Simulation summary

crystal, symmetry, system, theory, result, experiment
Sr3BAsO3, "P63/mmc, no. 194", at the lattice parameters of Ba3BAsO3, HSE06@PBE, computed min. direct gap 1.954 eV, -
ordered Cd0.25Zn0.75O, "Cm, no. 8", "P1-type order, 46% pairs of dissimilar atoms", HSE06@PBE, computed Eg 2.02 eV, "Cd0.25Zn0.75O (alloy, P63mc): band gap = 2.46 eV (film, near-band-edge luminescence)"